DFT results

Task: estimate the HISS result for the CsP2RbZn2 (11-20) surface (P-3m1) (film thickness 10.2 Å).
Answer: EA 1.82 eV

Q: What does PET-OMAD-S+D3(BJ) (machine-learned potential) give for a neutral Cl-on-Se antisite in AsSeCl (C2/m) (36-atom cell, from the pure elements)?
A: The defect formation enthalpy ΔHf is -0.13 eV.

Q: What does DFT-PBEsol give for the point defect Nb_Ti (site 2 of 3) in MgNi6Ti5 (C2/m) (1 in every 10 substituted)?
A: The electronic DOS in a window of about ±0.4 eV centered on the Fermi energy is 0.946 states/eV per atom.

Q: What does rVV10 give for a two-dimensional crystal of Cl2O2Os (I4/mmm) (3-layer slab) (remark: doubtful)?
A: The electronic DOS in a window of about ±0.2 eV centered on the Fermi energy is 0.931 states/eV per atom.

Task: estimate the MACE-MPA-0 (machine-learned potential) result for Zr3AuC (Cmcm).
Answer: formation energy -0.68 eV per atom

Q: What does DFT-PBEsol give for Fe2Pd8Sb (C2/m)?
A: The a-axis length is 13.84 Å, the lattice constant b is 3.959 Å, the c lattice constant is 6.094 Å, the mass per unit volume is 11.19 g/cc, the ⟨dNN⟩ is 2.620 Å and the cell angle beta (conventional cell) is 105.4 deg.

Q: What does SG4 give for the point defect In_Ag⁰ in L21 Ag2InSc (supercell size: 64 atoms, reference: pure elements) (remark: doubtful: it includes the strain energy of another functional's geometry)?
A: The defect formation enthalpy ΔHf is 0.10 eV.

Task: estimate the DFT-HSE06 result for the point defect Y_Zr in BaO3Zr (I4/mcm) (1 in every 8 substituted).
Answer: computed largest energy gap near the Fermi level 4.525 eV, computed energy gap between occupied and unoccupied states 0.000 eV, cell spin magnetic moment 1 μB and maximum local spin moment 0.050 μB
Measurements on undoped BaO3Zr (Pm-3m) find a band gap of 4.97 eV (powder, 295 K, diffuse reflectance).

Task: estimate the DFT-HSE06 result for Sn substituting for Sb in GaAl3Sb4 (I-42m) (1 in 20).
Answer: computed largest energy gap near the Fermi level 1.254 eV and computed energy gap between occupied and unoccupied states 0.000 eV

Q: What does BEEF-vdW give for C2WY (Pnma)?
A: The electronic DOS in a window of about ±0.4 eV centered on the Fermi energy is 0.330 states/eV per atom.

Q: What does DFT-HSE06 give for FeO6Sc2Sr (R-3)?
A: The electronic DOS in a window of about ±0.4 eV centered on the Fermi energy is 0.270 states/eV per atom, the spin polarisation of the electronic states near the Fermi level is 100 % and the maximum local spin moment is 3.708 μB.

Q: What does DFT-PBEsol give for the point defect Bi_S in a sheet of SSeSn (1 in every 12 substituted) (remark: doubtful)?
A: The ionization potential (IP) is 5.66 eV.

Q: What does DFT-PBEsol give for a (100) slab of Ru2Si2Zr (thickness ≈ 8 Å, indices referred to the ordered cell, Pd substituted for the outermost Ru)?
A: The E_vac − EF is 4.73 eV.

Task: estimate the MVS result for Te substituting for Se (site 3 of 3) in Sb4Se3 (R-3m) (16.7% Te).
Answer: electronic DOS in a window of about ±0.4 eV centered on the Fermi energy 0.088 states/eV per atom

Task: estimate the DFT-PBEsol result for the point defect Sb_Si (site 4 of 4) in O2Si (C2) (12.5% Sb-doped).
Answer: cell spin magnetic moment 1 μB and maximum local spin moment 0.204 μB

Task: estimate the TM result for Cu3LiSe4Zr (P-43m).
Answer: formation energy -0.66 eV per atom